Formula; Symmetry; System; Functional; Remark; Result; experimental value
cubic ZrC; -; -; DFT-PBEsol; -; "D(E) averaged from about 0.4 eV below to about 0.4 eV above EF 0.164 states/eV per atom; intraband plasma frequency ωp (isotropic average) 3.211 eV; directionally averaged resistivity–mean free path product 30.50 10⁻¹⁶ Ω m²"; -
LiZnSb; P4/nmm; -; SevenNet-0 (machine-learned potential); -; lowest zone-centre optic mode frequency (negative when imaginary) 38.74 1/cm; -
alpha-MgH2; P42/mnm; -0.5% uniaxial strain along [110]; PBE0; -; computed band gap 5.47 eV; -
Ni3Sn2P2; R-3m; -; PET-MAD-S 1.6 (machine-learned potential); -; incompressibility 100 GPa; -
NbRuRhAl; P4mm; -; DFT-PBEsol; -; Debye temperature derived from elastic moduli 432.0 K; -
ZrVC2; P4/mmm; -; DFT-PBEsol; -; Debye temperature derived from elastic moduli 794.9 K; -
NbVC2; P-6m2; -; DFT-PBEsol; -; bulk resistivity at room temperature 23.8 μΩ·cm; -
ZrTiN2; P4/mmm; 1:1 superlattice; DFT-PBE; -; D(E) averaged from about 0.4 eV below to about 0.4 eV above EF 0.427 states/eV per atom; -
D022 TiAl3; -; -; DFT-PBE; -; "D(E) averaged from about 0.2 eV below to about 0.2 eV above EF 0.438 states/eV per atom; average electron speed at the Fermi level 4.617 10⁵ m/s"; -
rock-salt MgSe; -; -; RPBE+D3+SOC; -; mean atomic volume 20.5 Å^3/atom; -
zinc-blende InP; F-43m; +1.5% biaxial strain in the (001) plane; GW (G₀W₀@LDA); -; computed Eg (direct) 1.062 eV; unstrained InP (zinc blende, F-43m): band gap 1.34 eV (300 K)
Li3Ag; Pm-3m; -; DFT-PBEsol; -; incompressibility 28 GPa; -
zinc-blende CdTe; F-43m; 4.5 GPa; DFT-PBE; -; electron band mass 0.07 m₀; CdTe (F-43m) at ambient pressure: electron mass 0.096 m_e
AlBNAs; R3m; -; DFT-PBEsol; -; heat of formation -0.59 eV/atom; -
Be3HgTe4; P-43m; -; DFT-PBE; -; computed band gap 0.92 eV; -
rock-salt BaSe; Fm-3m; -; DFT-PBEsol; without LO-TO splitting; highest phonon wavenumber at q = 0 (without LO–TO splitting) 107 1/cm; highest zone-centre phonon 100 cm⁻¹ (infrared reflection TO mode)